{"compound": "CoGa2", "space_group": "P21/m", "system": "Cd substituting for Ga (11-fold site), 1 in 24", "method": "OFR2", "density of states N(E) averaged over approximately EF ± 0.4 eV [states/eV per atom]": 0.440}
{"compound": "Co2FeAl", "space_group": "#225", "experiment": "CoFe0.5Al0.5 (Pm-3m): ordered moment = 2.68 μB (film, 10 nm, for Fe, 300 K, XMCD sum rules)", "method": "rev-vdW-DF2", "density of states N(E) averaged over approximately EF ± 0.4 eV [states/eV per atom]": 0.504, "spin polarisation near the Fermi level [%]": -16.53, "maximum site-projected spin moment [μ_B]": 2.678}
{"compound": "Sr2NiPoO6", "space_group": "#12", "system": "substitutional sulfur impurity at the oxygen site (5-fold site), substituted fraction x = 1/18", "method": "DFT-HSE06", "calculated largest energy gap near the Fermi level [eV]": 0.802, "calculated E_LUMO − E_HOMO [eV]": 0.802}
{"compound": "Heusler DyAg2In (110) surface", "system": "4.9 Å thick film", "method": "PBEsol+D3(BJ)+U", "remark": "doubtful: the cells may be in different spin or electronic states, so their differences needn't come from the stated change", "density of states N(E) averaged over approximately EF ± 0.2 eV [states/eV per atom]": 0.734, "spin polarisation near the Fermi level [%]": 5.06, "maximum site-projected spin moment [μ_B]": 5.036}
{"compound": "FePt2Zn", "space_group": "#123", "method": "DFT-r2SCAN", "total magnetic moment per atom [μB/atom]": 0.94}
{"compound": "Ir2Rh2Zn2AlIn", "space_group": "P-42m", "method": "DFT-PBEsol", "remark": "doubtful", "density of states N(E) averaged over approximately EF ± 0.4 eV [states/eV per atom]": 0.340}
{"compound": "TiNi2Al", "space_group": "Fm-3m", "system": "(110) surface, 6.2 Å film", "method": "r2SCAN+rVV10", "remark": "doubtful: it includes the strain energy of another functional's geometry", "surface energy γ [J/m²]": 2.20}
{"compound": "ordered Cd0.8Hg0.2S0.8Se0.2 (11-20) surface", "space_group": "#160", "system": "8.3 Å thick film", "method": "DFT-r2SCAN", "calculated minimum direct energy gap [eV]": 1.742}